Calculated properties

At the rMS-RPBEl level, ScCoP (P31m, no. 157) shows a D(E) averaged from about 0.4 eV below to about 0.4 eV above E<sub>F</sub> of 0.399 states/eV per atom, a spin polarization around the Fermi energy of -37.21 % and a maximum site-projected spin moment of 1.074 Bohr magnetons.

According to DFT (r2SCAN), HfCuSn (P6<sub>3</sub>mc, no. 186) has an a of 4.446 angstrom and a lattice parameter c of 6.431 angstrom. Experiment gives it a = 4.437, c = 6.387 Å (polycrystal, powder X-ray diffraction).

According to HSEsol, Ge substituting for Ga in Ti2MoGa2 (P4/mbm) (1 in 12) has a D(E) averaged from about 0.4 eV below to about 0.4 eV above E<sub>F</sub> of 0.434 states/eV per atom.

At the EAM (force field) level, Co<sub>4</sub>PdPt<sub>4</sub>Ni<sub>4</sub> (I4/m, no. 87) shows a θ<sub>D</sub>^el of 287.1 K.